DFT results

With HSE06@PBE, we obtain for SiGeN$_{2}$O (P2$_{1}$, No. 4) (+1% biaxial strain in the (100) plane) a computed smallest direct gap of 5.270 eV. Measurements on SnS2 (CdI2 type, P-3m1) find a smallest direct gap of 2.88 eV (single crystal, forbidden direct transitions, optical absorption). Calculations on 4H-SnS2 (P63mc) with hybrid DFT (HSE06) yield a computed smallest direct gap of 2.215 eV. As measured, unstrained BaZr0.5Sn0.5O3 (alloy, Pm-3m) has a band gap of 4.2 eV (UV-vis diffuse reflectance at room temperature). With DFT (PBEsol), we obtain for Ba$_{2}$ZrSnO$_{6}$ (P4/mmm, No. 123) (+2.4% biaxial strain in the (001) plane) a computed smallest direct gap of 2.096 eV. With HSE06@PBE, we obtain for AlYO$_{3}$ (P3m1, No. 156) a computed smallest direct gap of 4.813 eV. In experiments on LaScO3 (Pnma), the band gap is 6.0 eV (onset of optical conductivity). Calculations on lanthanum scandate (P3m1, No. 156) with PBE0 yield a computed smallest direct gap of 6.177 eV. Calculations on YScInN$_{3}$ (Imm2, No. 44) with DFT (PBEsol) yield a computed smallest direct gap of 1.453 eV. In experiments on unstrained ZnS (2H, P63mc), the band gap is 3.91 eV (2 K, gap at Gamma). With PBEsol+D3(BJ), we obtain for wurtzite ZnS (P63mc) (+2% biaxial strain in the (0001) plane) a computed smallest direct gap of 2.176 eV. Calculations on Y$_{2}$InHf$_{2}$N$_{5}$ (R$\bar{3}$m, No. 166) with DFT (PBE) yield a computed smallest direct gap of 1.053 eV. Calculations on Dion–Jacobson layered perovskite CsLaNb$_{2}$O$_{7}$ with HSE06@PBE yield a computed smallest direct gap of 3.788 eV. With MS2, we obtain for Sn$_{2}$GeSiO$_{8}$ (P2/m, No. 10) (+3% biaxial strain in the (001) plane) a computed smallest direct gap of 1.542 eV. In experiments on unstrained As2Se3 (phase not stated), the smallest direct gap is 2.0 eV (single crystal, 300 K, optical absorption). With DFT (LDA), we obtain for arsenic selenide (C2/m, No. 12) (+2% uniaxial strain along [001]) a computed smallest direct gap of 0.590 eV. In experiments on InS (orthorhombic, Pnnm), the smallest direct gap is 2.58 eV (single crystal, 10 K, optical absorption). With hybrid DFT (HSE06), we obtain for InS (P63/mmc) (started as P63/mmc) a computed smallest direct gap of 1.653 eV.